DFT results

- Ag3Cu5 (space group Cmmm): HSE06 V/N 14.2 Å3/atom
- tetragonal intermetallic AuPdSn (space group P4/nmm): r2SCAN V/N 18.9 Å3/atom
- hexagonal tantalum platinum silicide (TaPt₆Si₄) (space group P-6m2): HSE06 V/N 14.9 Å3/atom
- monoclinic yttrium zirconium nitride (Y₂ZrN₃) (space group C2/m): PET-OMat-S (machine-learned potential) V/N 13.7 Å3/atom
- orthorhombic SiS2 (space group Ibam): rev-vdW-DF2 V/N 24.1 Å3/atom; vs lab value: volume = 24.65 Å³/atom (diffraction)
- orthorhombic iridium germanide (IrGe₂) (space group Pnnm): GAM V/N 17.9 Å3/atom
- rhombohedral Ge₂O₃ (space group R-3): rVV10 V/N 13.8 Å3/atom
- triclinic Hg₂AsI₂ (space group P-1), at a pressure of 4 GPa: PET-MAD-S 1.6+D3(BJ) (machine-learned potential) V/N 28.9 Å3/atom
- cubic titanium platinum silicide (TiPtSi) (space group F-43m), under biaxial strain of +1% in the (001) plane: r2SCAN V/N 17.0 Å3/atom
- rhombohedral copper gallium oxide (Cu₂Ga₂O₅) (space group R3m): r2SCAN+D3(BJ) V/N 10.7 Å3/atom
- HfSi (space group Cmcm): optB88-vdW V/N 17.2 Å3/atom; vs lab value: HfSi (Pnma): volume = 16.97 Å³/atom (diffraction)
- tetragonal potassium cobalt oxide (KCoO₂) (space group P4/nmm), under biaxial strain of -2% in the (001) plane: r2SCAN+rVV10 (remark: not the ground state) V/N 13.8 Å3/atom; vs lab value: unstrained KCoO2 (P4/nmm): volume = 14.36 Å³/atom (diffraction)